First-principles data

CrMo3N4 (R-3m) by DFT (r2SCAN) (remark: doubtful) → enthalpy of formation -0.4 eV atom⁻¹
FePd2Rh (P4/mmm), collinear up-up-down state by SCAN+rVV10 → magnetic moment per atom 0.4 μB/atom
ReV (Imma) by SOGGA → enthalpy of formation -0.3 eV atom⁻¹
SeSiTi (P4/nmm) by DFT (PBEsol) → lowest Γ-point phonon frequency excluding acoustic modes (imaginary reported as negative) 137.9 cm^-1
Ag2S2Sr (C2/c) by SevenNet-l3i5 (machine-learned potential) (remark: without LO-TO splitting) → highest Γ-point phonon frequency 267 cm^-1
marcasite-type iron diselenide (Pnnm) by DFT (r2SCAN) → volume 16 Å³ per atom [experimental value: volume 16.48 Å³/atom (50 K, diffraction)]
PInO3 (Pnma) by SevenNet-l3i5 (machine-learned potential) → lowest Γ-point phonon frequency excluding acoustic modes (imaginary reported as negative) 61.85 cm^-1
Sc6Zn4CdSi (Cmmm) by BEEF-vdW (remark: doubtful: it includes the strain energy of another functional's geometry) → enthalpy of formation -0.4 eV atom⁻¹
Co21Ga2B6 (Fm-3m), at 4 GPa by DFT (PBEsol) → average DOS within approximately ±0.4 eV of the Fermi level 1.178 states/eV per atom, degree of spin polarisation around EF -38.22 %, largest on-site spin moment 1.515 μ_B
CdSSeSn (P2/m) by HSE03 → computed VBM–CBM gap 0.3 eV
Hf3MoN3 (R3m), 3 GPa by DFT (r2SCAN) → unit-cell parameter a 3.114 Å, c 31.40 Å, density 12.72 g/cm^3, mean nearest-neighbor separation 2.203 Å, shortest center-to-vertex distance in the Hf coordination polyhedron 2.182 Å, longest center-to-vertex distance in the Hf coordination polyhedron 2.273 Å
LiNbIrTl (F-43m) by WC → effective mass of electrons 0.35 m0
Cd2SeTe3Zn2 (Amm2) by DFT (r2SCAN) → volume 30 Å³ per atom
gadolinium orthovanadate (I41/amd), -1.6% uniaxial strain parallel to [001] by DFT (PBEsol) → computed VBM–CBM gap 2.9 eV
Cd4SnTe5 (R3m) by vdW-DF-C09 (remark: doubtful: it includes the strain energy of another functional's geometry) → enthalpy of formation -0.2 eV atom⁻¹
Fe2MgPd9 (I4/mmm), I4/mmm atomic arrangement with 67% mixed pairs by N12 (remark: doubtful: it includes the strain energy of another functional's geometry) → ΔE relative to the P4/mmm configuration 4.461 meV atom⁻¹